DFT results

Crystal  Space group  System  Functional  Remark  Result  measured
Ag2HgSnSe4  Pmn21  Pb substituting for Sn, 1 in 4  HSE06  -  calculated largest energy gap near the Fermi level 0.311 eV; calculated HOMO-LUMO energy gap ΔEHL 0.311 eV  -
γ-gallium selenide  R3m  substitutional Re on the Se site (site 2 of 2), 1 in 14  r2SCAN  -  calculated largest energy gap near the Fermi level 0.701 eV; calculated HOMO-LUMO energy gap ΔEHL 0.701 eV  undoped GaSe (R3m): band gap 2.0 eV
orthorhombic LaGaO3  Pnma  Al substituting for Ga, 1 in 8  HSE06  -  calculated largest energy gap near the Fermi level 5.653 eV; calculated HOMO-LUMO energy gap ΔEHL 5.653 eV  undoped LaGaO3 (orthorhombic perovskite, Pnma): band gap 4.4 eV
CsPbInCl6  P312  -  PBE0  -  calculated largest energy gap near the Fermi level 5.262 eV; calculated HOMO-LUMO energy gap ΔEHL 5.262 eV  -
KSrRhH6  F-43m  -  HSE06  -  calculated largest energy gap near the Fermi level 4.378 eV; calculated HOMO-LUMO energy gap ΔEHL 4.378 eV  -
potassium niobate  Pm, monoclinic  Bi(Nb) defect, 1 in 6  vdW-DF-C09  -  calculated largest energy gap near the Fermi level 1.202 eV; calculated HOMO-LUMO energy gap ΔEHL 1.202 eV  -
Cd1 Cl3 Fr1  Pm-3m, cubic  -  HSE06  -  calculated largest energy gap near the Fermi level 3.096 eV; calculated HOMO-LUMO energy gap ΔEHL 3.096 eV  -
double perovskite Cs2NaSbCl6  Fm-3m  neutral Sb vacancy, 40-atom cell  DD-r2SCANH  -  calculated largest energy gap near the Fermi level 3.056 eV; calculated HOMO-LUMO energy gap ΔEHL 2.217 eV; cell spin magnetic moment 1 Bohr magnetons; largest atomic spin magnetic moment 0.263 Bohr magnetons  -
thortveitite (Sc2Si2O7)  C2/m  Pd substituting for Sc, 25% Pd  r2SCAN+rVV10  -  calculated largest energy gap near the Fermi level 2.319 eV; calculated HOMO-LUMO energy gap ΔEHL 0.522 eV  -
Ca2PbI6  P-31m  neutral H interstitial, 27-atom cell  HSE03  doubtful  calculated largest energy gap near the Fermi level 1.756 eV  -
calcium orthovanadate  C2/m, monoclinic  Te(V) defect, 1 in 8  r2SCAN  -  calculated largest energy gap near the Fermi level 1.732 eV; calculated HOMO-LUMO energy gap ΔEHL 1.145 eV  undoped Ca3V2O8 (R3c): band gap 3.55 eV (powder, UV-vis diffuse reflectance)
Be2 Cs1 I5  C2, monoclinic  Br(I) defect (site 1 of 3), 1 in 20  RS-DDH  -  calculated largest energy gap near the Fermi level 6.169 eV; calculated HOMO-LUMO energy gap ΔEHL 6.169 eV  -
Cu1 Li5 O4  C2/m, monoclinic  -  HSE06  doubtful  calculated largest energy gap near the Fermi level 2.671 eV  -
Cd4 S2 Se1 Te1  Amm2, orthorhombic  S(Te)⁰ defect, 32-atom cell  HSE06@PBE  -  calculated largest energy gap near the Fermi level 1.100 eV; calculated HOMO-LUMO energy gap ΔEHL 1.100 eV  -
rhombohedral BiAlO3  R3c  -  DD-PBE0  -  calculated largest energy gap near the Fermi level 4.296 eV; calculated HOMO-LUMO energy gap ΔEHL 4.296 eV  -
Ca3 O1 Si1  Imma, orthorhombic  S(O) defect, 12.5% S  B3LYP  -  calculated largest energy gap near the Fermi level 1.329 eV; calculated HOMO-LUMO energy gap ΔEHL 1.329 eV  undoped Ca3 O1 Si1 (Imma): band gap 0.87 eV (powder, diffuse reflectance)
Cs1 H3 Na2  Immm, orthorhombic  V(H)⁰ defect (4-fold site), 30-atom cell  PBEsol+D3(BJ)  -  calculated largest energy gap near the Fermi level 1.788 eV; calculated HOMO-LUMO energy gap ΔEHL 0.660 eV  -
Cd1 Mg1 O2  Pmmn, orthorhombic  Cd(Mg)⁰ defect, 32-atom cell  GW (G0W0@r2SCAN)  -  calculated largest energy gap near the Fermi level 1.835 eV; calculated HOMO-LUMO energy gap ΔEHL 1.835 eV  -
gadolinium zirconate  Fd-3m, cubic  -  HISS  -  calculated largest energy gap near the Fermi level 5.476 eV; calculated HOMO-LUMO energy gap ΔEHL 5.476 eV; largest atomic spin magnetic moment 6.931 Bohr magnetons  -
selenium  P2₁2₁2₁, orthorhombic  V(Se)⁰ defect (site 2 of 4), 32-atom cell  HSE06+D3(BJ)  -  calculated largest energy gap near the Fermi level 2.182 eV; calculated HOMO-LUMO energy gap ΔEHL 2.182 eV  undoped Se (grey (trigonal), P3121): band gap 1.8 eV
Ga5AlAs5Sb  Pm  Pb substituting for Al, 1 in 4  HSE06  -  calculated largest energy gap near the Fermi level 0.499 eV; calculated HOMO-LUMO energy gap ΔEHL 0.000 eV  -
MgZn7S4Se4  P1  Hg substituting for Zn (site 2 of 7), 1 in 14  PBEsol  -  calculated largest energy gap near the Fermi level 1.328 eV; calculated HOMO-LUMO energy gap ΔEHL 1.328 eV  -
1T-platinum disulfide  -  -  DD-r2SCANH  -  calculated largest energy gap near the Fermi level 1.072 eV; calculated HOMO-LUMO energy gap ΔEHL 1.072 eV  band gap 0.95 eV
N4 Si2 Sn1  Cc, monoclinic  Liᵢ⁰ defect, 28-atom cell  r2SCAN  -  calculated largest energy gap near the Fermi level 1.828 eV; calculated HOMO-LUMO energy gap ΔEHL 0.000 eV  -